Computed values

GGA-PBEsol gives tetragonal indium gallium aluminum arsenide (InGa₂AlAs₄) (I4̄2m) (remark: without LO-TO splitting) a maximum zone-center phonon frequency (no LO-TO splitting) of 362 1/cm.
HISS gives B-Ta₂O₅ (-1.5% biaxial strain parallel to (001)) a theoretical band gap Eg of 5.60 eV. As measured, unstrained Ta2O5 (phase not stated) has a band gap of 4.0 eV.
GGA-PBEsol gives hexagonal scandium copper silicide (ScCuSi) (P6̄2m) an atomic volume of 15.1 A^3/atom.
HSE gives cubic titanium osmium telluride (TiOsTe) (F4̄3m) an atomic volume of 18.9 A^3/atom.
LDA+SOC predicts that tetragonal Na₂MgSiS₄ (I4̄2m) has an atomic volume of 18.8 A^3/atom.
r²SCAN gives rhombohedral yttrium thallium sulfide (YTlS₂) (R3̄m) an atomic volume of 26.2 A^3/atom.
HSE predicts that orthorhombic Ba₆SrCa₂Zn₃ intermetallic (Cmm2) (+3% biaxial strain parallel to (001)) has an atomic volume of 47.8 A^3/atom.
HSE predicts that rhombohedral rubidium tin chloride (Rb₂SnCl₆) (R3̄) has an atomic volume of 30.5 A^3/atom. In experiments on Rb2SnCl6 (Fm-3m), the volume is 28.94 Å³/atom (diffraction).
HSE gives tetragonal Ta₂Rh₂In intermetallic (I4/mmm) an atomic volume of 16.8 A^3/atom.
r²SCAN gives LuCuO2 (P63/mmc) a lattice parameter a of 3.427 Å, a c-axis lattice parameter of 11.38 Å, a calculated density of 7.762 g/cc and an average nearest-neighbor distance of 1.919 Å.
MACE-MPA-0 (machine-learned potential) gives tetragonal LaZnGa₃ intermetallic (I4̄m2) a frequency of the lowest Γ-point optical mode (negative values denote imaginary frequencies) of 22.95 1/cm.
MACE-MPA-0 (machine-learned potential) predicts that tetragonal LaIr₂Ga₂ intermetallic (I4/mmm) has a bulk modulus K of 106 GPa.
HSE gives GaAlBP3 (P3m1) (+1.5% biaxial strain in the (0001) plane) a theoretical lowest direct bandgap of 1.786 eV.
GGA-PBEsol gives monoclinic yttrium aluminum indium oxide (Y₃AlIn₂O₉) (Cc) an orientationally averaged electronic relative permittivity εr,∞ of 4.260 and a n_avg (long-wavelength limit, mean over directions) of 2.064.
r²SCAN predicts that rhombohedral Ta₄Mo₃ intermetallic (R3̄m) (fixed V₄Mo₃ cell) has an intrinsic resistivity at 300 K of 4.1 uOhm cm.
PET-OMat-S (machine-learned potential) gives tetragonal TaZrWMo intermetallic (P4mm) a G_VRH of 37.98 GPa, a polycrystalline Young's modulus (Hill) of 106.5 GPa, a stiffness matrix element C11 of 264.3 GPa, a stiffness matrix element C12 of 146.0 GPa, a stiffness matrix element C13 of 138.0 GPa and a stiffness matrix element C33 of 250.0 GPa.
GGA-PBEsol predicts that InGa2P3 (P3m1) has an atomic volume of 21.8 A^3/atom.
GGA-PBEsol gives rhombohedral zinc scandium gallium oxide (Zn₂ScGa₃O₈) (R3̄m) (fixed Zn₂AlGa₃O₈ cell) a frequency of the lowest Γ-point optical mode (negative values denote imaginary frequencies) of 109.7 1/cm, an orientationally averaged electronic relative permittivity εr,∞ of 4.264, a n_avg (long-wavelength limit, mean over directions) of 2.065 and a ne − no of 0.018.
GGA-PBEsol gives rhombohedral InAl₃As₂Sb₂ (R3m) (+1.5% biaxial strain parallel to (0001)) (remark: without LO-TO splitting) a maximum zone-center phonon frequency (no LO-TO splitting) of 354 1/cm.
HSE predicts that tetragonal Pt₅AuIn₂ intermetallic (I4/mmm) (remark: doubtful: the average over energy may be far from the value at the Fermi level itself, and can even change the other way) has a DOS within ~0.2 eV of EF of 0.399 states/eV per atom.
r²SCAN predicts that monoclinic Ta₂V₂CN (Pm) has a formation enthalpy of -0.79 eV/atom.
r2SCAN+D3(BJ) predicts that rhombohedral Cu₂TeCl₆ (R3̄) has an electron effective mass m* of 0.88 m₀.
r2SCAN+D3(BJ) gives tetragonal tantalum selenide (Ta₂Se) (P4/nmm) an atomic volume of 18.7 A^3/atom. In experiments on Ta2Se (P4/nmm), the volume is 18.67 Å³/atom (diffraction).
PET-OMAD-S (machine-learned potential) gives tetragonal Al₂Se₂Te (I4₁md) (-4.5% strain along [100], no Poisson relaxation) a strain energy of 10.27 meV per atom and a stress along the uniaxial loading direction (positive for tension) of -2.725 GPa.